Calculated properties

PET-OMat-S (machine-learned potential) run on Ba5Ga5Sn (space group P-6m2), -2.4% biaxial strain in the (0001) plane finished: volume = 31.0 Å³/atom
MACE-MPA-0 (machine-learned potential) run on Sr2PbO2S2 (space group C2/m) finished: volume = 21.8 Å³/atom
r2SCAN+rVV10 run on FeRh2Zn (space group P4/mmm) finished: volume = 13.3 Å³/atom
DFT (PBEsol) run on Ag2Co2Ir3 (space group Cm) finished: volume = 13.8 Å³/atom
DFT (PBEsol) run on CsRbNaAs (space group P63mc) finished: volume = 37.0 Å³/atom
N12 run on bismuth oxytelluride (space group I4/mmm) finished: volume = 19.9 Å³/atom
DFT (r2SCAN) run on AgNi7 (space group Fm-3m) finished: volume = 11.4 Å³/atom
r2SCAN+rVV10 run on Ni3AgCu2Al2 (space group Pmmm) finished: volume = 12.0 Å³/atom
DFT-LDA run on CrCsO2 (space group Fd-3m) finished: volume = 18.4 Å³/atom
PET-OMAD-S (machine-learned potential) run on Sc2In2GaN5 (space group R3m) finished: volume = 11.4 Å³/atom
PET-OMat-S (machine-learned potential) run on Fe3In4Mn2 (space group P-3m1), at 12 gigapascals finished: volume = 14.2 Å³/atom
r2SCAN+rVV10 run on C5FeS5 (space group C2/c) finished: volume = 22.4 Å³/atom
rVV10 run on ClH3Sn (space group Cmc21) finished: volume = 16.9 Å³/atom
DFT (r2SCAN) run on CaSn2Te3 (space group P-3m1) finished: volume = 32.9 Å³/atom
PET-OMAD-S (machine-learned potential) run on BaGe2 (space group P-3m1) finished: volume = 26.9 Å³/atom; vs measured: BaGe2 (I41/amd): volume = 27.76 Å³/atom (diffraction)
vdW-DF-cx run on Al3CuIr4 (space group Pmmm) finished: volume = 13.4 Å³/atom
PBEsol+D3 run on cubic cesium lead tribromide finished: volume = 39.5 Å³/atom; vs measured: volume = 40.45 Å³/atom (diffraction)
DFT (r2SCAN) run on AlGaNb2O8 (space group Cm), uniaxially strained by -0.5% along [001] finished: volume = 12.1 Å³/atom
DFT (r2SCAN) run on Na2O4Pd3 (space group Immm) finished: volume = 12.2 Å³/atom
DFT (r2SCAN) run on BaGe8Mg3O20 (space group Pm) finished: volume = 10.7 Å³/atom
DFT (r2SCAN) run on AgCuF3 (space group Pm-3m) (remark: doubtful) finished: volume = 12.3 Å³/atom
DFT (r2SCAN) run on Cu3Zn4 (space group I4/mmm), uniaxially strained by -3% along [110] finished: volume = 12.6 Å³/atom
hybrid DFT (HSE06) run on CsN2V (space group Fd-3m), uniaxially strained by +0.5% along [110] finished: volume = 17.8 Å³/atom
MACE-MPA-0 (machine-learned potential) run on Al4C5Zr2 (space group R-3m), +0.75% (10-10) biaxial strain finished: volume = 12.3 Å³/atom; vs measured: unstrained Al4C5Zr2 (R3m): volume = 11.86 Å³/atom (diffraction)
PET-OMat-S+D3(BJ) (machine-learned potential) run on Hf2S5SeTi (space group Cm) finished: volume = 20.9 Å³/atom
hybrid DFT (HSE06) run on InGa3Al4N8 (space group P3m1), at 3 GPa finished: volume = 11.2 Å³/atom
DFT (r2SCAN) run on AuBaP (space group P-6m2) finished: volume = 25.7 Å³/atom
GFN1-xTB (tight binding) run on 1T-niobium diselenide finished: volume = 17.3 Å³/atom; vs measured: NbSe2 (P-6m2): volume = 21.56 Å³/atom (diffraction)
PET-OMat-S (machine-learned potential) run on C8Si5W3 (space group P3m1) finished: volume = 11.4 Å³/atom
HISS run on GaGdPd (space group P-62m) finished: volume = 20.1 Å³/atom
DFT (PBEsol) run on GeO4Sc2 (space group R-3m) finished: volume = 13.2 Å³/atom
hybrid DFT (HSE06) run on Fe4As3PSe4 (space group P-1), P-1 order with 50% unlike pairs finished: volume = 15.1 Å³/atom